{"formula": "Si2GeSn", "sg": "P-6m2", "xc": "DFT-PBEsol", "lattice constant a [Å]": 4.050, "lattice constant c [Å]": 13.45}
{"formula": "MoSi4C5", "sg": "P3m1", "case": "neutral point defect C_Si (site 2 of 4), supercell of 40 atoms", "xc": "DFT-r2SCAN", "remark": "doubtful: the average over energy may be far from the value at the Fermi level itself, and can even change the other way", "density of states within about 0.4 eV of the Fermi level [states/eV per atom]": 0.206}
{"formula": "Sb2Se2Te", "sg": "R3m", "case": "two-dimensional crystal, number of layers: 2", "xc": "PBEsol+D3(BJ)", "calculated band gap [eV]": 0.25}
{"formula": "TiMo3N4", "sg": "P63/mmc", "xc": "MACE-MPA-0 (machine-learned potential)", "formation energy [eV/atom]": -0.67}
{"formula": "CdAs(010) surface", "sg": "Pbca", "case": "slab thickness = 11.7 Å", "xc": "HSE06@PBE", "ionization potential [eV]": 4.91}
{"formula": "HfSnS4", "sg": "P3m1", "case": "neutral point defect V_Sn, 24-atom cell, μi = μi(pure element)", "xc": "MACE-MPA-0+D3(BJ) (machine-learned potential)", "formation energy [eV]": 4.14}
{"formula": "ordered CsBr0.5I0.5(110) surface", "sg": "P4/mmm", "case": "slab thickness = 6.2 Å", "xc": "DFT-r2SCAN", "ionization potential [eV]": 5.40}
{"formula": "zinc-blende AlAs", "sg": "F-43m", "case": "Hg substituting for Al, 1 in 27", "xc": "rev-vdW-DF2", "calculated widest gap near the Fermi level [eV]": 1.296, "calculated gap between filled and empty levels [eV]": 0.000, "measured": "undoped AlAs (F-43m): band gap 2.16 eV (298 K)"}
{"formula": "ordered Ge1.5Si1.5N4", "sg": "R3", "case": "neutral point defect V_Si, supercell of 28 atoms", "xc": "DFT-PBE", "net spin moment of the cell [μB]": 4, "largest spin moment on one atom [μB]": 0.478}
{"formula": "Al2Cu", "sg": "C2/m", "xc": "DFT-PBE", "calculated band gap [eV]": 0.00, "measured": "Al2Cu (Al2Cu type, I4/mcm): band gap 0 eV (a metal, no gap)"}
{"formula": "AgCuIn4", "sg": "I422", "xc": "DFT-PBEsol", "density of states within about 0.2 eV of the Fermi level [states/eV per atom]": 0.387}
{"formula": "β-MoB2(11-20) surface", "sg": "R-3m", "case": "slab thickness = 4.5 Å", "xc": "DFT-PBEsol", "calculated band gap [eV]": 0.00, "measured": "bulk MoB2 (phase not stated): band gap 0 eV (a metal, no gap)"}
{"formula": "Ag2HgSiTe4(100) surface", "sg": "I-42m", "case": "slab thickness = 9.4 Å", "xc": "DFT-PBEsol", "ionization potential [eV]": 5.18}
{"formula": "orthorhombic WTe2", "case": "two-dimensional crystal, 1-layer slab", "xc": "r2SCAN+rVV10", "cleavage energy [J/m2]": 0.34}
{"formula": "RhCo2", "case": "(001)-oriented slab, thickness ≈ 12 Å, indexed as {110} in the underlying cubic cell, Pt substituted for the outermost Co", "xc": "WC", "density of states within about 0.2 eV of the Fermi level [states/eV per atom]": 1.474, "spin polarisation near the Fermi level [%]": -11.94, "largest spin moment on one atom [μB]": 1.767}
{"formula": "Ta2NbN3(10-10) surface", "sg": "P-62m", "case": "slab thickness = 9.0 Å", "xc": "DFT-PBEsol", "mean distance to the nearest neighbour [Å]": 2.029, "distance between the film's outermost nuclei [Å]": 8.054, "shortest distance between two atoms [Å]": 1.961}
{"formula": "Mo3TlTe3", "sg": "P63/m", "xc": "PET-OMat-S (machine-learned potential)", "formation energy [eV/atom]": -0.32}
{"formula": "LaRu3SiGe", "sg": "P63/mmc", "xc": "optB88-vdW", "remark": "doubtful: it includes the strain energy of another functional's geometry", "energy of mixing from LaRu3Ge2 and LaRu3Si2 in the P6/mmm structure [meV/atom]": 9.971}
{"formula": "dhcp Al(10-10) surface", "case": "slab thickness = 12.4 Å", "xc": "DFT-r2SCAN", "remark": "doubtful: it includes the strain energy of another functional's geometry", "surface energy [J/m2]": 0.92, "measured": "Al (fcc, Fm-3m): mean surface energy 1.14 J/m²"}
{"formula": "Nb2Cr2CN(110) surface", "sg": "P4mm", "case": "slab thickness = 6.4 Å", "xc": "PET-OMat-S (machine-learned potential)", "surface energy [J/m2]": 1.62}
{"formula": "C40 NbSi2", "xc": "PW91", "density of states within about 0.2 eV of the Fermi level [states/eV per atom]": 0.390}
{"formula": "VCr3C4", "sg": "Pmmm", "case": "Mn substituting for Cr (site 1 of 2), 1 in 12", "xc": "DFT-PBE", "remark": "doubtful: the cells may differ in a second way, such as a distortion that only some of them made, so their differences needn't come from the stated change", "lattice constant a [Å]": 2.918, "lattice constant b [Å]": 4.134, "lattice constant c [Å]": 5.792, "mean distance from the doped site to its 6 nearest neighbours [Å]": 2.057, "change in volume per atom [%]": 0.842}
{"formula": "Ag3Pd(111) surface", "sg": "Pm-3m", "case": "slab thickness = 7.1 Å", "xc": "DFT-PBE", "remark": "doubtful", "density of states within about 0.2 eV of the Fermi level [states/eV per atom]": 0.185}
{"formula": "WMo2C3", "sg": "P-6m2", "xc": "DFT-r2SCAN", "density of states within about 0.2 eV of the Fermi level [states/eV per atom]": 0.181}
{"formula": "ordered ZnSe0.5Te0.5", "sg": "R3m", "xc": "GLLB-SC", "calculated band gap [eV]": 1.12, "measured": "ZnSe0.5Te0.5 (alloy, F-43m): band gap 2.12 eV"}
{"formula": "CrFeTe2", "sg": "P-3m1", "case": "(10-10) surface, 6.9 Å film", "xc": "DFT-PBEsol", "surface energy [J/m2]": 0.79}
{"formula": "Fe5Pt3Ni4", "sg": "Pm", "xc": "DFT-PBEsol", "volume [Å³/atom]": 12.1}
{"formula": "Pt3TeSSe4", "sg": "Cm", "case": "neutral S-on-Se antisite (site 2 of 4), 27-atom cell, from the pure elements", "xc": "DFT-PBEsol", "formation energy [eV]": -0.02}
{"formula": "KNaH2", "sg": "P4/mmm", "xc": "rSCAN", "calculated smallest direct gap [eV]": 3.106}
{"formula": "orthorhombic PtSi", "sg": "Pnma", "xc": "DFT-PBE", "volume [Å³/atom]": 15.4, "measured": "volume 14.79 Å³/atom (diffraction)"}
{"formula": "NaCl-type KI(001) surface", "case": "slab thickness = 10.5 Å", "xc": "SCAN", "calculated band gap [eV]": 4.71, "measured": "bulk KI (rocksalt, Fm-3m): band gap 6.0 eV"}
{"formula": "zincblende GaSb(110) surface", "sg": "F-43m", "case": "slab thickness = 8.6 Å", "xc": "DFT (LDA)", "calculated band gap [eV]": 0.45, "measured": "bulk GaSb (F-43m): band gap 0.68 eV (300 K)"}